Computed values

## Sn2P2Se6 (P2_1/c)
PBE+D3 results
enthalpy of formation: -0.26 eV atom⁻¹

## antifluorite K2Se (Fm-3m)
DFT (PBEsol) results
enthalpy of formation: -1.09 eV atom⁻¹
measured: formation enthalpy -395 kJ/mol (298 K)

## K4Nb6O17 (Pna21)
r²SCANh results
computed band-gap energy: 4.17 eV
measured: band gap 3.4 eV (layered structure)

## L12 CrPt3 (Pm-3m)
r²SCAN+rVV10 results
magnetization M: 0.73 μB/atom
measured: saturation moment per atom 0.545 μB (Cu3Au type, 0 K, ordered state)

## TiOCl (Pmmn)
SCAN results
lattice parameter a: 3.376 angstrom
lattice parameter b: 3.759 angstrom
c: 8.208 angstrom
measured: a = 3.365 Å (short in-plane axis, on the paper's own axes)

## celestine (SrSO4) (Pnma)
PBE0 results
lattice parameter a: 8.370 angstrom
lattice parameter b: 5.409 angstrom
c: 6.901 angstrom
measured: a = 8.354, b = 5.346, c = 6.867 Å (single crystal, single-crystal X-ray diffraction, on the paper's own axes)

## aragonite CaCO3 (Pnma)
revPBE+D3 results
εs: 10.8
measured: static permittivity 8.67 (aragonite, at 1 MHz)

## tetragonal PdS
DFT-LDA results
lattice parameter a: 6.350 angstrom
c: 6.531 angstrom
measured: a = 6.443, c = 6.623 Å (tetragonal)

## cubic perovskite BaZrO3
r²SCAN0 results
bulk modulus B0: 173 GPa

## CaCuP2O7 (P21/c)
HSE06+D3 results
ion-clamped dielectric constant: 2.85

## USi2 (I4_1/amd)
r2SCAN meta-GGA results
enthalpy of formation: -0.42 eV atom⁻¹
measured: formation enthalpy -128.1 kJ/mol (tellurium reaction calorimetry)

## orthorhombic perovskite SrHfO3 (Pnma)
HSE06 hybrid DFT results
enthalpy of formation: -3.47 eV atom⁻¹
measured: formation enthalpy -426.26 kcal/mol (298 K)